First-principles data

[MS-PBEl] CsKAg2Te2 (P-3m1): V/N = 36.1 Å3/atom
[PBEsol] HgNa₂Cs₂As₂ (R-3m): V/N = 37.1 Å3/atom
[HSE06] AgCsH₃ (I4/mmm): V/N = 19.7 Å3/atom
[SevenNet-l3i5 (machine-learned potential)] Zn₆Ni₃RhCo₂ (Immm): V/N = 12.4 Å3/atom
[PBEsol] BSiSbN4 (R3): V/N = 14.7 Å3/atom
[r2SCAN] MgK₂GeSe₄ (I-42m), +1.2% biaxial strain in the (110) plane: V/N = 27.6 Å3/atom
[r2SCAN] NiIrW₂ (Pmm2), +3% uniaxial strain along [100]: V/N = 14.3 Å3/atom
[PBEsol] CdRh (P2₁3): V/N = 16.5 Å3/atom
[PBEsol] TaNi6Zn (P-6m2): V/N = 11.4 Å3/atom
[PBEsol] InSc₂YN₄ (Cmmm), +1% biaxial strain in the (001) plane: V/N = 12.5 Å3/atom
[LDA] GaAl₃N₃Bi (P3m1): V/N = 14.4 Å3/atom
[rVV10] SiSTe (R-3m), +1.5% biaxial strain in the (0001) plane: V/N = 23.7 Å3/atom
[WC] Ag₂PdF₆ (P-31m): V/N = 14.0 Å3/atom
[Stillinger-Weber (force field)] Zn₂CdSe₃ (P3m1), at 1.5 GPa: V/N = 23.7 Å3/atom
[LDA] Y2SSe2 (Immm): V/N = 25.9 Å3/atom
[SevenNet-0 (machine-learned potential)] SnSrBaO₄ (Cmcm): V/N = 16.3 Å3/atom
[PET-OMat-S (machine-learned potential)] gamma′-AlNi₃, -1% uniaxial strain along [001]: V/N = 11.2 Å3/atom
[r2SCAN] RuHf₂ (I4/mmm): V/N = 18.4 Å3/atom
[r²SCAN+D3(BJ)-ATM] Mo₃ZrC₄ (I4/mmm): V/N = 10.9 Å3/atom
[rSCAN] L12 Rh₃Ti, +3% uniaxial strain along [001]: V/N = 14.1 Å3/atom [experimental value: unstrained Rh3Ti (Pm-3m): volume = 13.96 Å³/atom (diffraction)]
[HSE06] NiCoIr₂ (C2/m), -0.75% uniaxial strain along [100]: V/N = 13.1 Å3/atom
[HSE12s] SrCa3Ge4 (Cm), -2% uniaxial strain along [100]: V/N = 25.7 Å3/atom
[PET-MAD-S 1.6 (machine-learned potential)] Na2Hg2TeSe (C2/m): V/N = 31.5 Å3/atom
[HISS] SnPb₄S₄Se (R-3m): V/N = 26.5 Å3/atom
[r²SCAN+rVV10] SnCdTe₂ (R-3m): V/N = 29.5 Å3/atom
[HISS] BiAuPt₆ (Fm-3m): V/N = 16.3 Å3/atom
[PBEsol] Ca₂PBr (R-3m): V/N = 26.2 Å3/atom
[PBEsol] PdPtZr₂Ge₂ (P-6m2): V/N = 16.9 Å3/atom
[HSE06] Ru₅Mo (P-62m): V/N = 13.5 Å3/atom
[mBEEF] PtAu5 (Cmmm): V/N = 16.5 Å3/atom
[GFN1-xTB (tight binding)] Sn₅Ge₄Si (I-4): V/N = 28.1 Å3/atom
[PBEsol] RhLa₂ (R-3m): V/N = 29.4 Å3/atom